AsCaCu [No. 194] / GW (G₀W₀@HSE06) / calculated minimum direct band gap: 1.44 eV / calculated fundamental gap including spin–orbit effects: 0.82 eV / calculated Eg^dir (with SOC): 1.40 eV
CCuNS [No. 61], geometry optimized with r2SCAN / G₀W₀@HSE06 / calculated minimum direct band gap: 4.48 eV; vs experimental value: CCuNS (rhombohedral beta-CCuNS, R3m): smallest direct gap = 3.84 eV (film, UV-vis absorption)
CoKO8Se2 [No. 12] / r²SCAN+U / calculated minimum direct band gap: 1.65 eV
Cu2SeSnTe3Zn [No. 8] / GW (G₀W₀@HSE06) / calculated minimum direct band gap: 0.75 eV
CaN2Ti [No. 59] / GW (G₀W₀@r²SCAN) / calculated minimum direct band gap: 1.83 eV
AlCuS4Zn2 [No. 121] / GW (G₀W₀@r²SCAN) / calculated minimum direct band gap: 3.31 eV / calculated fundamental gap including spin–orbit effects: 3.30 eV / calculated Eg^dir (with SOC): 3.30 eV
Ag2O4W [No. 34], geometry optimized with r2SCAN / evGW0 / calculated minimum direct band gap: 3.54 eV; vs experimental value: optical gap = 3.22 eV (at an unstated temperature, on a commercial sample)
BiP4O12 [C2/c] / HSE06 / calculated minimum direct band gap: 0.81 eV
O6V2W [No. 136] / GW (G₀W₀@r²SCAN) / calculated minimum direct band gap: 0.65 eV / calculated fundamental gap including spin–orbit effects: 0.55 eV
Li3Pu3S8Ta [No. 166] / HSE06 / calculated minimum direct band gap: 0.85 eV
La3CuO2S3 [Pnma], on the r2SCAN structure / G₀W₀@r²SCAN, plus r²SCAN's shift by spin-orbit coupling / calculated minimum direct band gap: 2.06 eV
AgBi3O6 [No. 10] / GW (G₀W₀@r²SCAN) / calculated minimum direct band gap: 1.58 eV / calculated fundamental gap including spin–orbit effects: 1.47 eV / calculated Eg^dir (with SOC): 1.56 eV
Ag3SbS4 [Pmn21] / GW (G₀W₀@r²SCAN) / calculated minimum direct band gap: 1.33 eV / calculated fundamental gap including spin–orbit effects: 1.31 eV / calculated Eg^dir (with SOC): 1.31 eV
AtO12Sc6 [No. 148] / HSE06 / calculated minimum direct band gap: 1.32 eV / calculated fundamental gap including spin–orbit effects: 1.31 eV
Mn3Se4V [No. 35] / r²SCAN+rVV10 / calculated minimum direct band gap: 0.68 eV
AgAlHg2Se4 [No. 121] / GW (G₀W₀@r²SCAN) / calculated minimum direct band gap: 1.10 eV / calculated fundamental gap including spin–orbit effects: 1.05 eV / calculated Eg^dir (with SOC): 1.05 eV
hexagonal La2O2S, geometry optimized with r2SCAN / G₀W₀@PBE / calculated minimum direct band gap: 4.74 eV
Cs6InS4 [No. 186] / HSE06 / calculated minimum direct band gap: 0.77 eV
Ag2GeHgS4 [No. 121] / GW (G₀W₀@r²SCAN) / calculated minimum direct band gap: 1.33 eV / calculated fundamental gap including spin–orbit effects: 1.31 eV / calculated Eg^dir (with SOC): 1.31 eV
chalcopyrite AlCuS2, geometry optimized with r2SCAN / G₀W₀@r²SCAN, plus r²SCAN's shift by spin-orbit coupling / calculated minimum direct band gap: 3.31 eV; vs experimental value: band gap = 3.35 eV
FO5PbSeV [No. 61], geometry optimized with r2SCAN / G₀W₀@PBE / calculated minimum direct band gap: 4.71 eV
NbO4V [No. 109] / GW (G₀W₀@r²SCAN) / calculated minimum direct band gap: 0.85 eV / calculated fundamental gap including spin–orbit effects: 0.82 eV / quasiparticle renormalization factor Z at the VBM: 0.57 / quasiparticle renormalization factor Z at the CBM: 0.59
tetragonal scheelite BiVO4 [I41/a], on the r2SCAN structure / G₀W₀@r²SCAN, plus r²SCAN's shift by spin-orbit coupling / calculated minimum direct band gap: 3.24 eV
F6KRb2 [No. 38] / HSE06 / calculated minimum direct band gap: 4.25 eV
ClHYb [No. 129] / GW (G₀W₀@r²SCAN) / calculated minimum direct band gap: 1.55 eV / calculated fundamental gap including spin–orbit effects: 1.19 eV / calculated Eg^dir (with SOC): 1.20 eV
LaN4Sr2W [No. 31] / HSE06 / calculated minimum direct band gap: 0.41 eV / calculated fundamental gap including spin–orbit effects: 0.37 eV
O5S2Sm2Ti2 [No. 139], geometry optimized with r2SCAN / G₀W₀@PBE (remark: 4f levels left out) / calculated minimum direct band gap: 2.37 eV; vs experimental value: band gap = 2.13 eV
CsI3Sn [No. 62] / MS2 (remark: it relaxed far from the starting structure) / calculated minimum direct band gap: 0.56 eV
Ag2HgS3SeSn [No. 8] / GW (G₀W₀@HSE06) / calculated minimum direct band gap: 1.18 eV / calculated fundamental gap including spin–orbit effects: 1.18 eV / calculated Eg^dir (with SOC): 1.18 eV
Cu2Se3SiTeZn [No. 8] / GW (G₀W₀@r²SCAN) / calculated minimum direct band gap: 1.41 eV / calculated fundamental gap including spin–orbit effects: 1.37 eV / calculated Eg^dir (with SOC): 1.37 eV
kesterite-type Cu2GeSe4Zn, geometry optimized with r2SCAN / G₀W₀@r²SCAN, plus r²SCAN's shift by spin-orbit coupling / calculated minimum direct band gap: 0.88 eV; vs experimental value: band gap = 1.38 eV (powder, diffuse reflectance)
Cu2O2Sr [No. 141], geometry optimized with r2SCAN / G₀W₀@HSE06 / calculated minimum direct band gap: 3.82 eV; vs experimental value: optical gap = 3.34 eV (at an unstated temperature, by spectroscopic ellipsometry, on a polycrystal)